compound & space group & system & theory & remark & result & measured \\
\hline
orthorhombic Ru5Pt3Ag2 & Cmmm & -3% uniaxial strain along [100] & CHGNet 0.3.0 (machine-learned potential) & - & energy relative to the unstrained cell 2.296 meV/atom; uniaxial stress, positive in tension -1.438 GPa & - \\
trigonal Mn2PdSSe2 & P3m1 & - & PBE & - & magnetic moment 1.33 μB/atom & - \\
rhombohedral ordered Si2.5Sn0.5C2 & R3m & at 4.5 GPa & rev-vdW-DF2 & - & change in volume -3.578 % & - \\
orthorhombic YScIn2N4 & Pmm2 & +0.8% uniaxial strain along [100] & PBE & - & longest distance from Sc to its first shell of neighbours 2.365 Å; mean transverse strain -0.178 % & - \\
La2CoO4 & Cmce & started as Cmc21 & PBEsol & - & formation energy -2.73 eV/atom & - \\
WSeS & - & two-dimensional (2D) nanosheet & PBE & - & mean distance to the nearest neighbour 2.460 Å; height between the outermost atoms 3.467 Å; lattice constant a 5.629 Å; mean distance from the W site to its 6 nearest neighbours 2.485 Å & - \\
Sb3N5 & Cmcm & -1.2% uniaxial strain along [001] & AM05 & doubtful: the gap is so narrow that the bands may be inverted & hole mass (harmonic mean over directions) 2.759 m_e & - \\
orthorhombic LiNbO3 & Pna21 & - & PBEsol & - & calculated smallest direct gap 3.129 eV & LiNbO3 (R3c): smallest direct gap 3.8 eV (single crystal, optical absorption) \\
monoclinic ordered W0.5Mo0.5Se1.75Te0.25 & Pm & -2% biaxial strain in the (001) plane & PET-OMAD-S+D3(BJ) (machine-learned potential) & - & energy relative to the unstrained cell 11.62 meV/atom; mean in-plane stress, positive in tension -4.915 GPa & - \\
orthorhombic MgSiN2 & Pna21 & -1.2% biaxial strain in the (010) plane & PBEsol & without LO-TO splitting & highest zone-center phonon 959 cm-1 & unstrained MgSiN2 (wurtzite-derived orthorhombic, Pna21): highest zone-centre phonon 1026 cm⁻¹ (powder, Raman) \\
tetragonal Ba2ZrPbO6 & P4/mmm & at 8 GPa & PBEsol & - & lattice constant a 5.878 Å; lattice constant c 4.177 Å; density 7.698 g/cm³; mean distance to the nearest neighbour 2.234 Å; mean distance from the Pb site to its 6 nearest neighbours 2.107 Å & - \\
rhombohedral ordered EuS0.5Se0.5 & R-3m & - & PBEsol & doubtful & density of states within about 0.2 eV of the Fermi level 0.553 states/eV per atom; spin polarisation near the Fermi level 83.68 % & - \\
tetragonal CuIn & P4/mmm & started as Cmmm & WC & doubtful & mean Fermi velocity 11.98 10⁵ m/s & - \\
2H-AgNiO2 & P63/mmc & - & PBEsol & - & density 7.415 g/cm³; mean distance to the nearest neighbour 1.971 Å; lattice constant a 2.899 Å; lattice constant c 12.21 Å; mean distance from the Ag site to its 2 nearest neighbours 2.091 Å & a = 2.939, c = 12.25 Å (300 K, neutron powder diffraction) \\
hexagonal WReTe4 & P-6m2 & - & rev-vdW-DF2 & - & density 9.485 g/cm³; mean distance to the nearest neighbour 2.720 Å; lattice constant a 3.600 Å; lattice constant c 13.73 Å; mean distance from the Te site to its 3 nearest neighbours 2.720 Å & - \\
AgCrP2Se6 & - & two-dimensional (2D) nanosheet & r2SCAN & - & electron affinity 4.46 eV & - \\